First-principles data

## wurtzite GaAs (P63mc)
rev-vdW-DF2 results
calculated band gap: 0.16 eV
expt.: GaAs (phase not stated): band gap 1.42 eV (298 K, direct, intrinsic)

## Lu3TaN4 (Cmmm)
PBEsol results
calculated band gap: 0.00 eV

## ScAuGe (F-43m), -1.6% uniaxial strain along [111]
evGW0@r2SCAN results
calculated band gap: 0.30 eV

## Ga3AlAs2Sb2 (P3m1), -1% biaxial strain in the (11-20) plane
HSE06 results
calculated band gap: 0.18 eV

## TiMo2AlC2 (No. 194)
HSE06 results
calculated band gap: 0.00 eV

## HgI2Br (P1)
HSE06+D3 results
calculated band gap: 2.88 eV

## MgAuZn2 (No. 139)
PBEsol results
calculated band gap: 0.00 eV

## WC-type ZrTe, biaxial ε_∥ = +0.8%, (10-10) plane
LDA results
calculated band gap: 0.00 eV

## fluorite-type SrCl2
HSE03 results
calculated band gap: 6.35 eV
expt.: band gap 7.5 eV (Cl K and L2)

## ZnB2SiO6 (R-3)
HSE06 results
calculated band gap: 7.25 eV

## Ba2MgCu (No. 160)
optB88-vdW results
calculated band gap: 0.00 eV

## Cu3In2GaTe6 (No. 8)
r²SCAN results
calculated band gap: 0.00 eV